Calculated properties

| compound | space group | case | theory | remark | result | measured |
|---|---|---|---|---|---|---|
| tetragonal BeZn₃S₄ | I4̄2m | temperature: 300 | r2SCAN meta-GGA | - | phonon thermal conductivity along the c axis at 300 K from r2SCAN Boltzmann transport calculations 19.73 W m-1 K-1 | - |
| tetragonal Hf₄ScN₄ | I4/m | - | Eliashberg theory (on r2SCAN's linear response, with PBEsol's spin-orbit correction) | - | γ (r2SCAN, with SOC correction if any) 12.07 mJ/(mol K²); Tc (anisotropic Eliashberg, r2SCAN, any SOC correction included) 10.3 K; electron-phonon interaction constant λ 0.68; isotropic Migdal–Eliashberg critical temperature 7.0 K; superconducting gap variation across the Fermi surface (r2SCAN, SOC-corrected where applicable) 94 %; clean-limit London penetration depth (r2SCAN, with any spin-orbit correction) 63 nm | - |
| Mg3BN3 | P63cm | - | HSE06 hybrid DFT | - | calculated band gap 2.55 eV | - |
| tetragonal Sn₄AgSe₅ | I4/m | (110) slab | r2SCAN+rVV10 | - | electron work function 4.74 eV | - |
| Li2PtGa | F-43m | - | r2SCAN meta-GGA | - | cell volume per atom 13.6 Å³ per atom | volume = 13.97 Å³/atom (diffraction) |
| tetragonal In₆ZrLi | P4/mmm | (101) slab | r2SCAN meta-GGA | - | electron work function 4.03 eV | - |
| tetragonal InZr₃ | P4/mmm | (212) slab | r2SCAN+rVV10 | - | surface formation energy 1.85 J m⁻² | - |
| tetragonal Au₃Pd₄Mn | I4/mmm | - | r2SCAN meta-GGA | the magnetic order is undecided | site magnetic moment (max.) 4.24 μB; saturation magnetic polarisation Js 0.44 T; unsigned degree of spin polarisation at EF 1 %; energetic preference for ferromagnetism over the lowest-lying alternative ordering 0.0 meV per magnetic atom | - |
| Sr2W2N5 | Ima2 | - | r2SCAN meta-GGA | - | total magnetic moment per atom 0.00 μ_B/atom | - |
| TaNbCo | Fmmm | - | Eliashberg theory (on r2SCAN's linear response, with PBEsol's spin-orbit correction) | - | r2SCAN λ⟨ω²⟩ with spin-orbit correction where applied 221 meV²; logarithmic moment ω_log of the Eliashberg spectral function at the r2SCAN level, after any spin-orbit correction 16.6 meV | - |
| Ta4BeAl | P4/mcc | (310) surface | r2SCAN meta-GGA | - | surface formation energy 2.99 J m⁻² | - |
| monoclinic SnK₃Te₃ | P2₁/c | - | HSE06 hybrid DFT | - | calculated direct gap Eg^dir 2.07 eV | - |
| MAX-phase SnHf₂N | - | - | r2SCAN, from the optical spectrum | - | ħω_p (Drude) 5.71 eV | - |
| tetragonal AsPO₅ | P4₁2₁2 | - | r2SCAN meta-GGA | - | lattice thermal conductivity along the a axis at 300 K from the Boltzmann transport equation with r2SCAN 6.13 W m-1 K-1; κL along b at 300 K (r2SCAN, phonon BTE) 6.13 W m-1 K-1; phonon thermal conductivity along the c axis at 300 K from r2SCAN Boltzmann transport calculations 15.52 W m-1 K-1; Λ at κ_cum/κL = 0.5 (r2SCAN phonon BTE, 300 K) 41.4 nm; average LTC at 300 K excluding isotope scattering, from r2SCAN Boltzmann transport calculations 9.29 W m-1 K-1; 4-phonon to total scattering rate ratio for heat-carrying modes (phonon BTE, r2SCAN, 300 K) 8.9 % | - |
| YIr2O6 | P-31m | (0001) surface | r2SCAN meta-GGA | - | surface formation energy 1.02 J m⁻² | - |
| Li2ZnNb4O12 | P1 | - | Slack's formula on r2SCAN's elastic constants | - | κ_lat at 300 K from Slack's equation 6.4 W m-1 K-1 | - |
| orthorhombic WVB₂ | Amm2 | - | r2SCAN meta-GGA | - | E_form -0.70 eV atom⁻¹ | - |
| cubic lutetium(III) oxide | - | - | r2SCAN meta-GGA | - | total magnetic moment per atom 0.00 μ_B/atom | - |
| rhombohedral Bi₂CaTe₄ | R3̄m | - | vdW-DF-cx | - | cell volume per atom 33.5 Å³ per atom | - |
| orthorhombic Bi₂Sn₂La₅ | Cmce | (100) slab | DFT (PBEsol) | - | surface formation energy 0.65 J m⁻² | - |
| Hg7In | Fm-3m | - | r2SCAN meta-GGA | - | total magnetic moment per atom 0.00 μ_B/atom | - |
| monoclinic Ti₇Ga₂O₆ | C2/m | - | r2SCAN meta-GGA | - | shear elastic modulus 103 GPa; Young's modulus of elasticity 259 GPa | - |
| tetragonal CdCaF₄ | P4/mmm | - | r2SCAN+rVV10 | - | wavenumber of the lowest optical phonon at the Γ point 131 cm^-1; top of the phonon spectrum at Γ with the LO–TO correction applied 452 cm^-1 | - |
| tetragonal Ga₄GeSb₂Se | I4̄ | - | r2SCAN, of the electrons alone, at long wavelengths | - | birefringence Δn 0.053; optical refractive index 3.787 | - |
| monoclinic SnIr₂Y₂ | C2/c | - | r2SCAN meta-GGA | - | ρ 10.49 g/cc; decomposition energy (negative if stable) -20 meV/atom; cohesive energy per atom 6.05 eV atom⁻¹; DOS(EF) 0.70 per eV per atom | - |
| monoclinic BiLaSr₂O₆ | P2₁/c | - | HSE06 hybrid DFT | - | calculated direct gap Eg^dir 3.87 eV; calculated band gap with SOC 3.49 eV | - |
| triclinic Mo₂Cu₃O₉ | P1̄ | - | r2SCAN+U | - | ρ 4.66 g/cc; decomposition energy (negative if stable) 5 meV/atom | - |
| Pr2Cu7Al3 | P2/m | - | r2SCAN meta-GGA | - | ρ 6.91 g/cc; decomposition energy (negative if stable) -1 meV/atom; DOS(EF) 0.43 per eV per atom | - |
| Li4TiO4 | Cmcm | temperature: 300 | Boltzmann equation in the hybrid HSE06 | - | direction-averaged lattice thermal conductivity κ_lat at 300 K from the HSE06 phonon BTE 8.89 W m-1 K-1; smallest principal value of the HSE06 BTE lattice thermal conductivity tensor at 300 K 7.53 W m-1 K-1; ratio of κL along the most conductive direction to that along the least conductive at 300 K (Boltzmann transport, HSE06) 1.43; mean ratio of phonon linewidth to phonon frequency at 300 K from the Boltzmann equation with HSE06 force constants 2.39 %; wave-like tunneling fraction of κL at 300 K from the Boltzmann transport equation with HSE06 8.59 % | - |
| monoclinic ZnNa₂GeO₄ | Pc | - | r2SCANh | - | calculated direct gap Eg^dir 4.35 eV; calculated band gap with SOC 4.26 eV; ρ 3.92 g/cc; decomposition energy (negative if stable) -21 meV/atom | - |
| orthorhombic ZnHg₂Te₃ | Imm2 | - | HSE06 hybrid DFT | - | calculated direct gap Eg^dir 0.61 eV | - |
| hexagonal CdSHBr | P6₃mc | - | r2SCAN+rVV10 | - | ρ 4.34 g/cc; decomposition energy (negative if stable) 13 meV/atom; cohesive energy per atom 2.70 eV atom⁻¹ | - |